ordered CdS$_{0.8}$Se$_{0.2}$ [Cm, No. 8] by MACE-MPA-0 (machine-learned potential) → V/N 27.0 A^3/atom
tetragonal KNbO$_3$, ε$_{biax}$ = +1.5% in the (001) plane by LDA → V/N 12.7 A^3/atom [experiment: unstrained KNbO3 (P4mm): volume = 12.98 Å³/atom (diffraction)]
Si$_3$P$_4$ [I$\bar{4}$3d, No. 220] by PET-OMAD-S (machine-learned potential) → V/N 18.0 A^3/atom
ZrNF [F$\bar{4}$3m, No. 216] by rSCAN → V/N 11.5 A^3/atom
CoNi$_3$ [Cmmm, No. 65], ε$_{biax}$ = -2% in the (001) plane by PBEsol → V/N 10.1 A^3/atom
WMoS$_3$Se [P3m1, No. 156] by PET-OMAD-S+D3(BJ) (machine-learned potential) → V/N 17.0 A^3/atom
HfZrCN [R3m], +1% biaxial strain in the (0001) plane by PBE → V/N 12.5 A^3/atom
RhAuPb4 [I422] by LDA → V/N 22.8 A^3/atom
CdHgSeTe [Pmm2, No. 25], ε$_{biax}$ = -3% in the (001) plane by r2SCAN+rVV10 → V/N 31.3 A^3/atom
bcc Pd by AM05 → V/N 14.6 A^3/atom [experiment: Pd (Fm-3m): volume = 14.75 Å³/atom (diffraction)]
Co$_7$FeNi$_8$ [Fmmm, No. 69] by MEAM (force field) → V/N 11.1 A^3/atom
WNbS$_3$Te [P$\bar{6}$m2, No. 187], -0.8% [11$\bar{2}$0] uniaxial strain by PBE+D3(BJ) → V/N 19.2 A^3/atom
beta-quartz SiO$_2$, +3% [1$\bar{1}$00] uniaxial strain by CHGNet 0.3.0 (machine-learned potential) → V/N 14.2 A^3/atom [experiment: unstrained SiO2 (P6222): volume = 13.23 Å³/atom (diffraction)]
Zr$_3$Sn [Fm$\bar{3}$m, No. 225], +4.5% [111] uniaxial strain by PBEsol → V/N 21.8 A^3/atom [experiment: unstrained Zr3Sn (Pm-3n): volume = 22.31 Å³/atom (diffraction)]
AuFeSe$_2$ [Amm2, No. 38] by PBEsol → V/N 21.6 A^3/atom
Fe$_4$Co [Fmmm, No. 69], +2% [010] uniaxial strain by PBE → V/N 11.6 A^3/atom
GeSn$_3$S$_3$Se$_5$ [P3m1, No. 156] by LDA → V/N 22.4 A^3/atom
La$_2$YLuO$_6$ [Pm, No. 6], -3% [100] uniaxial strain by PBE → V/N 14.7 A^3/atom
TaMo$_2$CN$_2$ [Cm, No. 8], ε$_{biax}$ = +1.6% in the (100) plane by PBEsol → V/N 10.5 A^3/atom
cubic ScN, -0.8% [110] uniaxial strain by PBE → V/N 11.5 A^3/atom [experiment: unstrained ScN (Fm-3m): volume = 11.39 Å³/atom (diffraction)]
purple plague (AuAl$_2$) [Fm$\bar{3}$m, No. 225], 4 GPa by MS2 → V/N 17.6 A^3/atom [experiment: AuAl2 (Fm-3m) at ambient pressure: volume = 18.00 Å³/atom (diffraction)]
KBiS2 [Imma] by PBEsol → V/N 25.6 A^3/atom [experiment: KBiS2 (R-3m): volume = 27.18 Å³/atom (293 K, diffraction)]
ZrSiO4 [C2] by PET-OMAD-S (machine-learned potential) → V/N 23.3 A^3/atom [experiment: ZrSiO4 (I41/amd): volume = 10.97 Å³/atom (diffraction)]
cubic SrTiO3 [Pm-3m], -2% biaxial strain in the (001) plane by rigid-ion Morse (force field) → V/N 11.8 A^3/atom [experiment: unstrained SrTiO3 (Pm-3m): volume = 11.85 Å³/atom (diffraction)]
2H-Si, +1.6% [0001] uniaxial strain by PET-OMAD-S (machine-learned potential) → V/N 20.2 A^3/atom [experiment: unstrained Si (Fd-3m): volume = 20.02 Å³/atom (298 K, diffraction)]
Ca$_3$PbF$_8$ [Cmmm, No. 65], ε$_{biax}$ = +3% in the (001) plane by PBEsol → V/N 14.8 A^3/atom
ordered Zr$_{0.5}$Ti$_{0.5}$Si$_2$ [Amm2, No. 38], +0.5% [010] uniaxial strain by PBEsol → V/N 15.3 A^3/atom
Hf$_3$Si$_4$Ge$_7$ [Cm, No. 8] by PBEsol → V/N 18.5 A^3/atom
SnC [P3m1, No. 156] by PBE → V/N 16.4 A^3/atom
In$_2$Ga$_2$SSe$_3$ [P3m1, No. 156], 0.5 GPa by r2SCAN+D3(BJ) → V/N 25.7 A^3/atom
TiO2 [C2221] by PBE → V/N 24.6 A^3/atom [experiment: TiO2 (P42/mnm): volume = 10.40 Å³/atom (diffraction)]
In$_4$Au$_3$P$_7$ [R3m, No. 160] by PET-MAD-S 1.6 (machine-learned potential) → V/N 23.5 A^3/atom